First-principles data

Compound, Symmetry, System, Method, Remark, Bulk modulus B [GPa], experiment
rocksalt strontium telluride, Fm3̄m, -, GGA-PBEsol, -, 36, "bulk modulus = 40 GPa (powder, high-pressure X-ray diffraction)"
SnZr₂O₆, C2, -, rigid-ion Morse (force field), doubtful, 75, -
Al₃PAsSb, P3m1, -, PET-MAD-S 1.6 (machine-learned potential), -, 64, -
ordered Cd₀.₃₇₅Hg₀.₆₂₅S, P3m1, -, Stillinger-Weber (force field), -, 66, -
Be₂SbI, P3m1, -, PET-OMat-S+D3(BJ) (machine-learned potential), -, 30, -
MnFeCo₆, P4/mmm, -, SevenNet-l3i5 (machine-learned potential), -, 182, -
CaPbAl₄Se₈, P422, -, PET-MAD-S 1.6 (machine-learned potential), -, 37, -
Cu, Fm-3m, -, GGA-PBEsol, -, 165, bulk modulus = 140 GPa (cold-drawn)
NaCdP, P6₃mc, -, BLYP, -, 26, -
ordered W₀.₅Mo₀.₅O₃, Cmmm, -, PET-OMat-S (machine-learned potential), -, 161, -
Sc₅GaN₆, C2/m, in the Sc₅InN₆ lattice, GGA-PBEsol, -, 175, -
ordered In₀.₂₅Ga₀.₇₅S, P3m1, -, PET-OMat-S+D3(BJ) (machine-learned potential), -, 32, -
PAsO4, Cmcm, -, r²SCAN+D3(BJ)-ATM, -, 89, -
Ag₂Li₃Cl₄Br, R3m, -, MACE-MPA-0 (machine-learned potential), -, 23, -
hexagonal diamond silicon, P6₃/mmc, -, GGA-PBE, -, 89, "Si (cubic): bulk modulus = 97.6 GPa (single crystal, 298 K, from elastic constants, polynomial fit at zero pressure, picosecond acoustics)"
rocksalt titanium carbide, -, -, GGA-PBE, -, 250, bulk modulus = 240 GPa
Ti₆CN₅, P2/m, -, PET-MAD-S 1.6 (machine-learned potential), -, 249, -
ZrPtGe, F4̄3m, -, GGA-PBE, -, 154, -
LiPbBr₃, Pm3̄m, -, GGA-PBEsol, -, 22, -
ScY₂AlO₆, P6̄m2, -, GGA-PBE, -, 160, -
tetragonal LaOF, P4/nmm, -, PET-OMAD-S+D3(BJ) (machine-learned potential), -, 113, -
Hf2Ti2TaN5, Imm2, -, MACE-MPA-0 (machine-learned potential), -, 267, -
ordered Ge₀.₅Si₀.₅C, P6₃mc, in the SnSiC₂ lattice, PET-MAD-S 1.6 (machine-learned potential), -, 96, -
cubic GeTe, Fm-3m, -, DFT-LDA, -, 60, GeTe (R3m): bulk modulus = 35 GPa (synchrotron powder XRD in a diamond anvil cell)